Computed values

rhombohedral ordered YTe₀.₅Se₀.₅ [R3m], P-for-Se substitution, site fraction 1/7; HSE06; density of states within about 0.4 eV of the Fermi energy: 0.224 states/eV per atom
NbW3Mo8 [Cmmm], V substituting for Mo (next to 6 Mo and 2 Nb), 4.17% V; optB88-vdW (remark: doubtful); density of states within about 0.4 eV of the Fermi energy: 0.540 states/eV per atom
cubic IrMn₃Si [P2₁3]; PBEsol; density of states within about 0.4 eV of the Fermi energy: 1.060 states/eV per atom; spin polarisation in the vicinity of the Fermi level: 19.43 %; largest local magnetic moment (spin contribution): 1.946 μB; vs observed: ordered moment = 2.97 μB (for Mn, 10 K, neutron powder diffraction)
hexagonal ordered Ta₀.₅Nb₀.₅Mo₂P₃ [P6̄m2]; r2SCAN; density of states within about 0.4 eV of the Fermi energy: 0.418 states/eV per atom